Simulation summary

Formula	Symmetry	Case	Method	Remark	Result	experiment
zirconium carbosulfide MAX phase	-	-	r²SCAN	-	unit-cell parameter a 3.428 angstrom; c-axis lattice parameter 12.20 angstrom; D_calc 6.061 g/cm³; average nearest-neighbor distance 2.418 angstrom; S–neighbour distance averaged over the 6 closest atoms 2.693 angstrom	a = 3.396, c = 12.11 Å (diffraction), density 6.2 g/cm³ (theoretical density from lattice parameters)
Ni4PtGeSi2	Pmm2, No. 25	periodic 2/2 multilayer	PET-OMat-S (machine-learned potential)	-	enthalpy of formation -0.30 eV/atom	-
Sn2Ge2SSeTe2	Pm, No. 6	periodic 2/2 multilayer	r2SCAN+rVV10	-	D_calc 5.675 g/cm³; average nearest-neighbor distance 2.678 angstrom; unit-cell parameter a 4.727 angstrom; length of lattice vector b 4.067 angstrom; c-axis lattice parameter 11.40 angstrom; conventional unit-cell parameter β 90.28 °	-
InGaNAs	P3m1, No. 156	-	GGA-PBE	-	density of states N(E) averaged over approximately EF ± 0.4 eV 0.102 states/eV per atom	-
V2NbCN2	Amm2, No. 38	-	GGA-PBEsol	-	calculated electronic band gap 0.00 eV	-
LuZr	P-3m1, No. 164	periodic 2/2 multilayer	GGA-PBE	-	calculated electronic band gap 0.00 eV	-
ordered SnS0.5Se0.5	P3m1, No. 156	-	GGA-PBE	-	enthalpy of formation -0.38 eV/atom	-
VCo3	I4/mmm, No. 139	-	GGA-PBEsol	-	density of states N(E) averaged over approximately EF ± 0.4 eV 1.198 states/eV per atom; spin polarization P close to the Fermi level -21.42 %; largest single-site spin moment (m_max) 0.931 Bohr magnetons	-
WSTe	-	atomically thin sheet	DFT-LDA	doubtful	VBM depth below vacuum 4.58 eV	-
zirconium disulfide	-	atomically thin sheet, parallel-stacked bilayer with S directly above non-interfacial S	LDA (VWN)	-	calculated electronic band gap 0.88 eV	-
Cu3Ga	P63/mmc, No. 194	-	r²SCAN	-	density of states N(E) averaged over approximately EF ± 0.4 eV 0.299 states/eV per atom	-
Ga3AlN2SbP	Pm, No. 6	periodic 2/2 multilayer	DFT-LDA	-	average volume per atom 16.8 Å^3/atom	-
tetragonal BaTiO3	P4mm	-	GW (G0W0 from PBE)	doubtful: the step to a band edge, which was taken from another method's bands, may not hold here	calculated electronic band gap 3.32 eV	band gap 3.3 eV (n-type)
TaMoSe2S2	P-6m2, No. 187	periodic 2/2 multilayer	SCAN	doubtful	density of states N(E) averaged over approximately EF ± 0.4 eV 0.330 states/eV per atom	-
BiSbSTe2	-	atomically thin sheet, bilayer, 180° twist, Te on top of S	PBE+D3(BJ)	doubtful	VBM depth below vacuum 4.82 eV	-
SiGeS4	Pbcm	2 + 2 superlattice	PBE+D3(BJ)	-	average volume per atom 24.6 Å^3/atom	-